DFT results

With HISS+SOC, we obtain for ordered In0.75Al0.25Sb (P3m1, #156) a calculated energy band gap of 0.86 eV.
Calculations on MnSb2 (I4/mcm, #140) with HSEsol yield a calculated energy band gap of 0.00 eV.
Calculations on LiHg2TlSe2S2 (C2) with hybrid DFT (HSE06) yield a calculated energy band gap of 1.04 eV.
With PET-MAD-S 1.6 (machine-learned potential), we obtain for InRu3Nb2 (P4/mmm, #123) a modulus of rigidity (Hill average) of 69.36 GPa, a Young's modulus E in the Hill approximation of 183.5 GPa, an elastic stiffness c11 of 284.9 GPa, an elastic stiffness c12 of 154.9 GPa, an elastic stiffness c13 of 114.4 GPa and an elastic stiffness c33 of 233.3 GPa.
Calculations on Ir3CoNb2 (C2/m, #12) with hybrid DFT (HSE06) yield a net magnetization of 0.20 Bohr magnetons per atom.
With DD-RSH-CAM, we obtain for Cu2ZnI4 (I-42m) (+2% uniaxial strain along [100], other dimensions held) a calculated energy band gap of 4.17 eV. Experiment gives Cu2ZnI4 (I-42m) a band gap of 3.1 eV (film, optical absorption).
Calculations on Ag3Rb2FrAs2 (R-3m, #166) with MS0 yield an average volume per atom of 31.6 Å³/atom.
Calculations on ordered ZnSe0.125Te0.875 (P3m1, #156) with DFT-PBEsol yield a formation energy per atom of -0.42 eV per atom.